Computed values

Formula & Symmetry & System & Theory & Remark & Result & measured \\
\hline
TiNbGaAl & Pmmm & - & optB86b-vdW & - & density of states within about 0.2 eV of the Fermi energy 0.565 states/eV per atom; average Fermi velocity 4.742 10⁵ m/s & - \\
Cu$_2$GeTe$_4$Zn & I$\bar{4}$2m, No. 121 & - & HISS & - & atomic volume 27.1 A^3/atom & - \\
ScNb2Mn3 & P4/mmm & at 8 GPa & HSE & doubtful: the cells may be in different spin or electronic states, so their differences needn't come from the stated change & minimum optical phonon frequency ω$_{min}$ at the Γ point (imaginary modes negative) 90.61 1/cm & - \\
ordered In$_{0.75}$Al$_{0.25}$P$_{0.5}$As$_{0.5}$ & P3m1, No. 156 & -4.5% uniaxial strain parallel to [1$\bar{1}$00] & r²SCAN & - & minimum optical phonon frequency ω$_{min}$ at the Γ point (imaginary modes negative) 36.93 1/cm & - \\
ordered InP$_{0.5}$As$_{0.375}$Sb$_{0.125}$ & P3m1, No. 156 & - & PET-MAD-S 1.6+D3(BJ) (machine-learned potential) & - & ΔE$_f$ -0.31 eV atom⁻¹ & - \\
BaH$_4$Pt & Immm, No. 71 & - & MS2 & - & theoretical band gap 2.24 eV & - \\
PbSi & Ibam, No. 72 & constrained to the SiSn lattice & HSE & doubtful & density of states within about 0.2 eV of the Fermi energy 0.468 states/eV per atom & - \\
ordered Ga$_{0.5}$Al$_{1.5}$Se$_{0.5}$Te$_{2.5}$ & Pm, No. 6 & constrained to the GaSb$_3$SeTe$_5$ lattice & rVV10 & without LO-TO splitting & highest Γ-point phonon frequency 380 1/cm & - \\
InNi$_2$Zr & P6$_3$/mmc, No. 194 & - & SCAN & - & density of states within about 0.2 eV of the Fermi energy 0.594 states/eV per atom & - \\
Cr$_6$N$_2$PdPt & Fm$\bar{3}$m, No. 225 & shear strain of +4.5% between the [001] and [110] directions & r²SCAN & doubtful: the cells may be in different spin or electronic states, so their differences needn't come from the stated change; without LO-TO splitting & highest Γ-point phonon frequency 718 1/cm & - \\
Pb$_3$S$_2$Se$_4$Sn$_3$ & P$\bar{3}$m1, No. 164 & - & GGA-PBEsol & - & ΔE$_f$ -0.50 eV atom⁻¹ & - \\
La$_4$OZn$_2$ & I4/mmm, No. 139 & - & GGA-PBEsol & - & atomic volume 25.8 A^3/atom & - \\
AsGa$_3$P$_2$ & I$\bar{4}$m2, No. 119 & under biaxial strain of -2% in the (001) plane & r²SCAN & - & theoretical minimum direct band gap 1.870 eV & - \\
Be2GeSiP4 & I-4 & - & GGA-PBEsol & - & direction-averaged hole mass m$_h$ (harmonic mean) 0.270 m_e; G$_{VRH}$ 67.76 GPa; VRH Young's modulus 163.8 GPa; elastic stiffness coefficient c$_{11}$ 160.6 GPa; elastic stiffness coefficient c$_{12}$ 59.71 GPa & - \\
Rh7Ga & Fm-3m & - & GGA-PBEsol & - & density of states within about 0.2 eV of the Fermi energy 1.023 states/eV per atom & - \\
Cd$_3$Ga$_2$ & P$\bar{3}$m1, No. 164 & constrained to the Ag$_3$Ga$_2$ lattice & HISS+SOC & - & theoretical band gap 0.00 eV & - \\
Cu$_2$Hf$_3$Zn & P4/mmm, No. 123 & - & r2SCAN+SOC & - & density of states within about 0.2 eV of the Fermi energy 0.662 states/eV per atom; largest on-site spin moment 0.505 μ_B; maximum on-site orbital magnetic moment (absolute value) 0.054 μ_B & - \\
GaGeIr & F$\bar{4}$3m, No. 216 & - & DFT-LDA & without LO-TO splitting & highest Γ-point phonon frequency 180 1/cm & - \\
Br$_4$CdNb & C2/m, No. 12 & constrained to the NbCdI$_4$ lattice & HISS+SOC & - & density of states within about 0.2 eV of the Fermi energy 0.309 states/eV per atom & - \\
Cs$_2$O$_4$Rb$_2$Th & C2/m, No. 12 & - & SevenNet-l3i5 (machine-learned potential) & - & atomic volume 26.8 A^3/atom & - \\
InGaAl2P4 & P-42m & - & r²SCAN & without LO-TO splitting & highest Γ-point phonon frequency 425 1/cm & - \\
Ba2Ca2P2O & I4/mmm & - & PBEsol on HSE06 bands + spin-orbit coupling & - & directionally averaged electron mobility at 300 K 119.7 cm² V⁻¹ s⁻¹; in-plane (basal) electron mobility at 300 K 157.6 cm² V⁻¹ s⁻¹; electron mobility (∥ c, 300 K) 43.87 cm² V⁻¹ s⁻¹ & - \\
Au$_3$Co$_2$NiO$_6$ & C2/m, No. 12 & - & SevenNet-l3i5 (machine-learned potential) & not the ground state & G$_{VRH}$ 39.33 GPa; VRH Young's modulus 108.7 GPa; highest zone-center phonon frequency of the computed cell 628.9 1/cm; Poisson's ratio (Voigt–Reuss–Hill average) 0.382; longitudinal acoustic velocity (polycrystalline average) 4.502 km/s; polycrystalline transverse sound velocity 1.965 km/s & - \\
AgCdZr$_2$ & P4/mmm, No. 123 & - & HSE & without LO-TO splitting & highest Γ-point phonon frequency 161 1/cm & - \\
B$_2$NP & Pmc2$_1$, No. 26 & under biaxial strain of +1.2% in the (001) plane & GGA-PBEsol & without LO-TO splitting & highest Γ-point phonon frequency 932 1/cm & - \\
Cd3Zn2Sn & P4/mmm & - & PET-OMAD-S (machine-learned potential) & - & atomic volume 19.7 A^3/atom & - \\
F$_3$TlZn & Pm$\bar{3}$m, No. 221 & - & HSE & - & theoretical band gap 5.08 eV & - \\
Lu3Zr2N4 & P-3m1 & - & GGA-PBEsol & without LO-TO splitting & highest Γ-point phonon frequency 561 1/cm & - \\
BrF$_2$Rb & P6$_3$/mmc, No. 194 & - & DFT-LDA & - & atomic volume 24.5 A^3/atom & - \\
AlB2-type scandium diboride & - & under biaxial strain of -1.6% in the (0001) plane & GGA-PBEsol & - & atomic volume 9.6 A^3/atom & unstrained ScB2 (P6/mmm): volume = 10.08 Å³/atom (diffraction) \\
cubic magnesium peroxide & - & under biaxial strain of -1% in the (001) plane & RS-DDH & - & theoretical band gap 8.21 eV & MgO2 (Pa-3): optical gap = 4.41 eV (nanostructure, UV-Vis absorption) \\
AgAu$_2$CaZn$_2$ & P$\bar{3}$m1, No. 164 & (0001)-plane biaxial strain: -3%, cell clamped out of plane & BEEF-vdW & - & density of states within about 0.2 eV of the Fermi energy 0.385 states/eV per atom; E(ε) − E(0) 21.76 meV per atom; ⟨σ$_∥$⟩ (tension positive) -6.159 GPa & - \\